Simulation summary

crystal & space group & system & method & remark & result & observed \\
\hline
Be & P63/mmc & - & PBE & - & density of states within about 0.2 eV of the Fermi energy 0.061 states/eV per atom; orientationally averaged unscreened plasma frequency 5.699 eV; ω_p (basal plane) 6.098 eV; bare c-axis plasma frequency ω_p,c 4.801 eV; direction-averaged resistivity scaling figure of merit (ρ_0λ) 19.19 10⁻¹⁶ Ω m²; resistivity–mean free path product in the basal plane 17.17 10⁻¹⁶ Ω m² & - \\
La2FeAlO6 & P4/mmm & - & TPSS & - & density of states within about 0.2 eV of the Fermi energy 0.253 states/eV per atom; spin polarization around the Fermi energy -57.83 % & - \\
Si & Pm-3m & at 10 GPa & PBEsol & - & density of states within about 0.2 eV of the Fermi energy 0.396 states/eV per atom; Fermi-surface average of v_F 13.38 10⁵ m/s; modulus of rigidity (Hill average) 26.86 GPa; Young's modulus (Voigt–Reuss–Hill average) 76.02 GPa; elastic stiffness constant C11 322.7 GPa; elastic stiffness constant C12 63.03 GPa & Si (Fd-3m) at ambient pressure: shear modulus 67 GPa (polycrystal, 298 K), Young's modulus 161 GPa (polycrystal, polysilicon) \\
FeB-type HfSi & - & +1% uniaxial strain along [100] & PBE & - & density of states within about 0.2 eV of the Fermi energy 0.228 states/eV per atom; elastic strain energy 0.959 meV atom⁻¹; σ_uniaxial (tensile > 0) 1.751 GPa & - \\
HfTa & P4/mmm & - & PBE & - & density of states within about 0.2 eV of the Fermi energy 1.393 states/eV per atom & - \\
SrFePbBi & I4/mmm & - & SCAN & not the ground state & density of states within about 0.2 eV of the Fermi energy 0.839 states/eV per atom; spin polarization around the Fermi energy -32.88 %; maximum local spin moment 3.063 Bohr magnetons & - \\
WP & P-6m2 & - & PBE & - & density of states within about 0.2 eV of the Fermi energy 0.399 states/eV per atom; Fermi-surface average of v_F 6.578 10⁵ m/s & - \\
rock salt ErAs & - & - & WC & - & density of states within about 0.2 eV of the Fermi energy 8.028 states/eV per atom; Fermi-surface average of v_F 0.402 10⁵ m/s; spin polarization around the Fermi energy -95.84 %; maximum local spin moment 2.630 Bohr magnetons & - \\
ZrTiTa2Si2 & Amm2 & at 9 GPa & LDA & - & density of states within about 0.2 eV of the Fermi energy 0.834 states/eV per atom & - \\
Sr2BiTaO6 & P4/mmm & - & PBEsol & - & density of states within about 0.2 eV of the Fermi energy 0.107 states/eV per atom & - \\
Ni2CuSn & Ama2 & +2.4% biaxial strain in the (001) plane, other dimensions held & PBEsol & - & density of states within about 0.2 eV of the Fermi energy 0.619 states/eV per atom; elastic strain energy 16.43 meV atom⁻¹; average in-plane normal stress (+ tensile, − compressive) 8.094 GPa & - \\
GePb5 & I-4m2 & at 1 GPa & PBE & - & density of states within about 0.2 eV of the Fermi energy 0.243 states/eV per atom & - \\
TiMo & Pm-3m & - & r²SCAN & - & density of states within about 0.2 eV of the Fermi energy 1.724 states/eV per atom; relative energy E_rel (reference: Cmmm structure) 61.34 meV atom⁻¹ & - \\
GeSc2Se2Te2 & - & nanosheet, -1% biaxial strain in its plane & PBEsol & - & density of states within about 0.2 eV of the Fermi energy 0.293 states/eV per atom & - \\
TiTaMo2 & Imm2 & +3% biaxial strain in the (100) plane, other dimensions held & PBEsol & - & density of states within about 0.2 eV of the Fermi energy 0.872 states/eV per atom; Fermi-surface average of v_F 4.169 10⁵ m/s; elastic strain energy 39.02 meV atom⁻¹; average in-plane normal stress (+ tensile, − compressive) 12.76 GPa & - \\
Li2AuSb & F-43m & +0.8% uniaxial strain along [111] & PBEsol & - & density of states within about 0.2 eV of the Fermi energy 0.082 states/eV per atom; elastic strain energy 0.347 meV atom⁻¹; σ_uniaxial (tensile > 0) 0.933 GPa & - \\
Hf3Co3Ge2Si & P-62m & on the lattice of Ti3Co3Ge2Si & PBE & - & density of states within about 0.2 eV of the Fermi energy 0.636 states/eV per atom & - \\
RbLi4La & P6/mmm & -1% uniaxial strain along [0001] & PBEsol & - & density of states within about 0.2 eV of the Fermi energy 0.874 states/eV per atom; elastic strain energy 0.209 meV atom⁻¹; σ_uniaxial (tensile > 0) -0.123 GPa & - \\
Ag2Hg & P-6m2 & - & PBE+D3(BJ) & - & density of states within about 0.2 eV of the Fermi energy 0.295 states/eV per atom; relative energy E_rel (reference: P6/mmm structure) -24.03 meV atom⁻¹ & - \\
Si5C3 & Pm & - & PBEsol+D3 & - & density of states within about 0.2 eV of the Fermi energy 0.249 states/eV per atom & - \\
Zr4Cu4HgGe & Cmmm & - & PBEsol & - & density of states within about 0.2 eV of the Fermi energy 0.777 states/eV per atom & - \\
Ru2B3 & P63/mmc & +1% biaxial strain in the (10-10) plane & PW91 & - & density of states within about 0.2 eV of the Fermi energy 0.220 states/eV per atom & - \\
dhcp Al & P63/mmc & +3% biaxial strain in the (0001) plane & PBE+D3(BJ) & - & density of states within about 0.2 eV of the Fermi energy 0.413 states/eV per atom; Fermi-surface average of v_F 12.77 10⁵ m/s; elastic strain energy 12.94 meV atom⁻¹; average in-plane normal stress (+ tensile, − compressive) 3.414 GPa & - \\
MnZn & Pm-3m & - & PBE & - & density of states within about 0.2 eV of the Fermi energy 0.560 states/eV per atom; Fermi-surface average of v_F 3.145 10⁵ m/s; spin polarization around the Fermi energy -9.85 %; elastic stiffness constant C11 93.54 GPa; elastic stiffness constant C12 106.4 GPa; elastic stiffness constant C44 105.7 GPa & - \\
YNi5 & P6/mmm & - & WC & - & density of states within about 0.2 eV of the Fermi energy 1.200 states/eV per atom & - \\
ZrTi4N5 & R-3m & +1% uniaxial strain along [0001] & PBEsol & - & density of states within about 0.2 eV of the Fermi energy 0.409 states/eV per atom; elastic strain energy 1.136 meV atom⁻¹; σ_uniaxial (tensile > 0) 3.845 GPa & - \\
Au2AgBi & P-6m2 & on the lattice of Au2AgSn & PBE & - & density of states within about 0.2 eV of the Fermi energy 0.395 states/eV per atom; Fermi-surface average of v_F 8.852 10⁵ m/s & - \\
TaNb4N5 & P-6m2 & - & r2SCAN+rVV10 & - & density of states within about 0.2 eV of the Fermi energy 0.068 states/eV per atom & - \\
TaReS4 & P-6m2 & - & PW91 & - & density of states within about 0.2 eV of the Fermi energy 0.655 states/eV per atom; spin polarization around the Fermi energy 12.91 %; maximum local spin moment 0.311 Bohr magnetons & - \\
CsCl-type AlRu & - & - & PBEsol & - & density of states within about 0.2 eV of the Fermi energy 0.785 states/eV per atom; Fermi-surface average of v_F 5.629 10⁵ m/s; modulus of rigidity (Hill average) 114.2 GPa; Young's modulus (Voigt–Reuss–Hill average) 292.1 GPa; elastic stiffness constant C11 336.1 GPa; elastic stiffness constant C12 161.7 GPa & shear modulus 106 GPa (polycrystal, experimental column of Table 8), Young's modulus 267 GPa \\
Mn2P & P-62m & - & LAK & - & density of states within about 0.2 eV of the Fermi energy 0.671 states/eV per atom; spin polarization around the Fermi energy -71.26 %; maximum local spin moment 3.161 Bohr magnetons & ordered moment 0.02 μB (hexagonal, for Mn, 4.2 K, Mn I site) \\
MnV & P-6m2 & - & PBEsol & - & density of states within about 0.2 eV of the Fermi energy 1.694 states/eV per atom; Fermi-surface average of v_F 2.633 10⁵ m/s; spin polarization around the Fermi energy -5.36 %; maximum local spin moment 1.275 Bohr magnetons & - \\